First-principles data

Compound & Symmetry & System & Method & Remark & Result & observed \\
\hline
Ni4AgCuSb2 & Pm & - & DFT (PBEsol) & - & density of states within about 0.2 eV of the Fermi energy 0.600 states/eV per atom & - \\
Na2MnSnTe4 & Cm & +3.6% shear strain between [010] and [100] & DFT-LDA & - & net magnetization 0.46 Bohr magnetons per atom & - \\
GaAs & Fm-3m & on the lattice of InAs & GFN1-xTB (tight binding) & without LO-TO splitting & maximum zone-center phonon frequency (no LO-TO splitting) 107 cm⁻¹ & unstrained GaAs (F-43m): highest zone-centre phonon 267.5 cm⁻¹ (zone-centre TO phonon) \\
LaCoIn4 & Cmcm & - & DFT (PBE) & - & E_form -0.32 eV/atom & - \\